DFT (LDA) predicts that GeH3BCl5NSi (P21/m) (at 1 GPa) has a reciprocal of the direction-averaged inverse hole effective mass of 1.900 m₀.
r²SCAN+D3(BJ) predicts that CH7N7O4 (Pc) (+1.2% biaxial strain in the (001) plane) has a cell volume per atom of 9 Å^3/atom. Measurements on unstrained CH7N7O4 (Pc) find a volume of 9.59 Å³/atom (293 K, diffraction).
DFT-r2SCAN predicts that Ag3Al5IrRu (Cm, #8) (on the lattice of RuIrCu3Al5) has an average distance from each atom to its closest neighbor of 2.462 Å and a first-shell ⟨d⟩ at the Ag site of 2.615 Å.
DFT (LDA) predicts that LiRbTe2Zn (I-4m2, #119) has a theoretical band-gap energy of 1.8 eV.
AM05 predicts that silver aluminum sulfide (Ama2, #40) has a formation energy per atom of -0.6 eV atom⁻¹.
DFT-r2SCAN gives AlAsBiP (Cm, #8) a formation energy per atom of -0.2 eV atom⁻¹.
DFT-r2SCAN predicts that C2HfN5Nb6 (Imm2, #44) (at 12 GPa) has a longest C–X distance (X = first-shell neighbor) of 2.210 Å and a volume change of -3.630 %.
DFT-PBEsol gives Al3Fe4Mn (P4/mmm, #123) (remark: doubtful: the run may have ended in a false, metastable or unconverged electronic or spin state) a mean density of states in a window of roughly ±0.2 eV centred on E_F of 1.125 states/eV per atom, a spin polarization near the Fermi level of 18.04 %, a MAE per atom (> 0 for easy axis) of 0.006 meV/atom, a magnetocrystalline anisotropy energy density (positive for an easy axis) of 0.085 MJ/m³ and an orbital magnetic moment of the most magnetic element of 0.015 Bohr magnetons.
DFT-r2SCAN gives NiSiTa (Pnma, #62) a mean density of states in a window of roughly ±0.4 eV centred on E_F of 0.539 states/eV per atom.
DFT (LDA) gives lead sulfide (Cmcm, #63) (at 8 GPa) a cell volume per atom of 21 Å^3/atom. When PbS (Fm-3m) at ambient pressure is measured, the volume is 25.91 Å³/atom (150 K, diffraction).
DFT-PBEsol gives CoCuIrTi (P4_222, #93) a magnetic moment per atom of 0.1 μB per atom.
DFT-HSE06 gives NbTe4W (Cmm2, #35) (remark: doubtful: it includes the strain energy of another functional's geometry) a formation energy per atom of -0.3 eV atom⁻¹.
DFT-PBEsol predicts that zinc metavanadate (Amm2, #38) has an electron band mass of 1.54 m₀.
PBEsol+U gives CeIn3Y2 (P4/mmm, #123) a magnetic moment per atom of 0.1 μB per atom.
DFT-r2SCAN gives Ga5La3Pt (P-62m, #189) a lattice constant a of 7.293 Å, a lattice parameter c of 4.417 Å, a crystal density of 7.839 g/cm3 and an average distance from each atom to its closest neighbor of 2.871 Å.
DFT-PBEsol predicts that GeTa2 (I4/mcm, #140) has a mean density of states in a window of roughly ±0.2 eV centred on E_F of 0.585 states/eV per atom.
r²SCAN-L predicts that CuLa2Sn6 (Amm2, #38) (+3% biaxial strain in the (001) plane) has a theoretical band-gap energy of 0.0 eV.
DFT-PBEsol predicts that HfZrIr2Co2In2 (P-4m2) has a lattice constant a of 4.482 Å, a lattice parameter c of 6.352 Å, a crystal density of 13.03 g/cm3, an average distance from each atom to its closest neighbor of 2.742 Å, a shortest In nearest-neighbour distance of 2.737 Å and a longest In–X distance (X = first-shell neighbor) of 2.757 Å.
WC gives L12 NbRu3 (Pm-3m) (+2.4% uniaxial strain along [110]) a mean density of states in a window of roughly ±0.2 eV centred on E_F of 1.170 states/eV per atom and a Fermi velocity averaged over the Fermi surface of 4.548 10⁵ m/s.
PET-OMat-S (machine-learned potential) gives CNVZr (P4mm, #99) a cell volume per atom of 11 Å^3/atom.
DFT-PBEsol predicts that GeLi2MgS4 (I-42m, #121) (on the lattice of MgLi2SnS4) has a reciprocal of the direction-averaged inverse hole effective mass of 1.594 m₀, a modulus of rigidity (Hill average) of 17.83 GPa, an E_VRH of 45.26 GPa, an elastic stiffness constant C11 of 53.31 GPa and an elastic stiffness constant C12 of 30.77 GPa.
DFT-PBEsol predicts that Ta2SnO6 (C2/m) (remark: without LO-TO splitting) has an ω_max(Γ) of 803 cm^-1.
HISS predicts that Au4CoRu4 (I4/mmm, #139) has a theoretical band-gap energy of 0.0 eV.
DFT-PBEsol gives WO2 (Pbca) a mean density of states in a window of roughly ±0.4 eV centred on E_F of 0.360 states/eV per atom.